## Co2HfSi2 (I4/mmm), (1 0 0) surface, 5.6 Å thick film
PBE results
electronic density of states near the Fermi level (within about 0.2 eV): 1.075 states/eV per atom

## 1T-TiSe2, 2D sheet, 5 ML
r2SCAN+D3(BJ) results
work function Φ: 5.46 eV

## Li2RuSb2 (Cmcm)
PBEsol results
remark: without LO-TO splitting
top zone-centre optical mode: 318 cm-1

## Fe (I4/mmm), neutral Fe interstitial, 32-atom cell, from the pure elements
MEAM (force field) results
formation enthalpy: 3.79 eV

## thortveitite-type In2Si2O7, (1 1 0) surface, 5.2 Å thick film
PBEsol results
ionisation energy: 7.30 eV

## 2H-NbS2 (P63/mmc), sheet, 2 layers
r²SCAN results
electronic density of states near the Fermi level (within about 0.2 eV): 0.842 states/eV per atom

## Ag2As2S3Te2Se (Cm)
PET-OMat-S (machine-learned potential) results
Hill shear modulus: 5.54 GPa
Hill Young's modulus EH: 14.17 GPa
largest normal-mode wavenumber at the simulation cell's Brillouin-zone center: 351.1 cm-1

## Be2BrCl3 (Cm)
HSE06 results
theoretical band gap: 7.33 eV

## marcasite-type CuSe2
PBEsol results
remark: doubtful: it includes the strain energy of another functional's geometry
E_f: -0.10 eV/atom
experimental value: formation enthalpy = -0.149 eV per atom (at 298 K, by calorimetry)

## BaAl2Te4 (I422), (100) surface, 16.9 Å film
PBEsol results
E_vac − E_CBM: 3.73 eV

## Cs2HgTe2 (Pbam)
PET-MAD-S 1.6 (machine-learned potential) results
volume per atom: 49.1 A^3/atom

## RbC8 (P6/mmm), point defect N(C) (site 2 of 2), N doping level: 12.5%
PBEsol results
electronic density of states near the Fermi level (within about 0.4 eV): 0.219 states/eV per atom

## Heusler Ru2TiSn, (1 1 0) surface, 8.8 Å thick film
PBEsol results
work function Φ: 4.40 eV

## VMo4 (Fmmm), (0 1 0) surface, 6.7 Å thick film
vdW-DF-cx results
electronic density of states near the Fermi level (within about 0.2 eV): 1.172 states/eV per atom

## ScInN2 (P3m1), (11-20) surface, 3.6 Å film
r2SCAN+D3(BJ)-ATM results
ionisation energy: 4.61 eV

## In5As2Sb3 (R3m), (11-20) surface, 4.5 Å thick film
r²SCAN results
ionisation energy: 5.13 eV